FeLiRb2F6 (No. 164)
functional: PBE
volume: 16.4 Å³/atom
measured: FeLiRb2F6 (R-3m): volume 14.37 Å³/atom (diffraction)

Pd3Sb2Se2 (No. 12)
functional: r²SCAN
DOS within ~0.4 eV of EF: 0.314 states/eV per atom

Hf3WS5Se3 (No. 6)
functional: optB88-vdW
DOS within ~0.4 eV of EF: 0.366 states/eV per atom

Ga2PAs (No. 31), C_P center, substituted fraction x = 1/8
functional: r²SCAN
lattice parameter a: 3.882 Å
unit-cell parameter b: 7.790 Å
unit cell dimension c: 5.498 Å
avg. dopant–NN distance (4 neighbors): 2.025 Å
relative change in volume per atom: -3.099 %

TaHfSi2 (No. 166), (11-20) surface plane, 7.3 Å thick film
functional: PBE
E_vac − EF: 4.44 eV

Al4SbPAs2 (No. 6)
functional: WC
remark: doubtful: it includes the strain energy of another functional's geometry
Al2PAs–Al2SbAs mixing energy (Pmc21 endmembers as reference): 26.26 meV per atom

Sr2PdO3 (Immm), Fe substituting for Pd, 1 in 5
functional: PBEsol
remark: doubtful
substitutional energy: -1.63 eV

Na3Sn (I4/mmm), (100) surface, 7.2 Å film
functional: PBEsol
remark: doubtful
DOS within ~0.2 eV of EF: 0.431 states/eV per atom

Li2Mg2AsP (P-4m2)
functional: PBEsol+D3(BJ)
remark: doubtful: it includes the strain energy of another functional's geometry
LiMgP–LiMgAs mixing energy (F-43m endmembers as reference): 3.155 meV per atom

NbTiSrBaO6 (No. 47)
functional: PBEsol
bulk modulus: 183 GPa

CoCuAl (F-43m), Zn substituting for Al, 12.5% Zn
functional: r²SCAN
remark: doubtful: the cells may differ in a second way, such as a distortion that only some of them made, so their differences needn't come from the stated change
DOS within ~0.4 eV of EF: 0.556 states/eV per atom
near-EF spin polarization: -27.61 %
total magnetic moment per cell: 13.88 μ_B
largest single-site spin moment (m_max): 1.824 μ_B

Ga4Se3S, Cd substituting for Ga (site 4 of 4) in a sheet, 1 in 16
functional: SCAN
remark: doubtful
E_vac − E_CBM: 5.64 eV

SnZrHf2Se8 (No. 1)
functional: PBE
remark: doubtful: the cell and its end members may not have kept one structure
HfZrSe4–HfSnSe4 mixing energy (Pc endmembers as reference): 9.685 meV per atom

Ga2TeSe (No. 160), two-dimensional structure, 4-layer slab
functional: HSE06@PBE
remark: doubtful
ionization energy: 4.60 eV

CaGe2Sn3O6 (No. 8)
functional: PBEsol
avg. distance from Ca to its 4 NNs: 2.271 Å
avg. distance from Ge to its 4 NNs: 2.067 Å

Ba2ZrSnO6 (P4/mmm), N substituting for O (next to 2 Sn), 8.33% N
functional: PBEsol
total magnetic moment per cell: 1 μ_B
largest single-site spin moment (m_max): 0.494 μ_B

C11b niobium disilicide, Ge_Si center, substituted fraction x = 1/18
functional: PBEsol
DOS within ~0.4 eV of EF: 0.340 states/eV per atom

GaAlN2 (Cm), neutral Al vacancy (site 1 of 2), under -3.6% of biaxial strain in the (100) plane ({0001} on the underlying hexagonal axes), 32-atom cell
functional: r2SCAN+D4
total magnetic moment per cell: 3 μ_B
largest single-site spin moment (m_max): 0.542 μ_B

wurtzite cadmium sulfide, (10-10) surface plane, 14.5 Å thick film
functional: PBE+D3
remark: doubtful: it includes the strain energy of another functional's geometry
surface formation energy: 0.50 J/m2

zirconium nitride (No. 194), (10-10) surface plane, 11.0 Å thick film
functional: WC
remark: doubtful: it includes the strain energy of another functional's geometry
surface formation energy: 2.36 J/m2

Si2CGe (P3m1)
functional: PBE
DOS within ~0.4 eV of EF: 0.143 states/eV per atom

YKF2I2 (No. 160)
functional: HSE06
computed E_gap: 1.24 eV

In2CTe (R3m), neutral C vacancy, 28-atom cell, from the pure elements
functional: MACE-MPA-0 (machine-learned potential)
formation enthalpy: -2.30 eV

HgAgAsS3 (No. 9)
functional: r²SCAN
volume: 22.7 Å³/atom
measured: volume 21.86 Å³/atom (diffraction)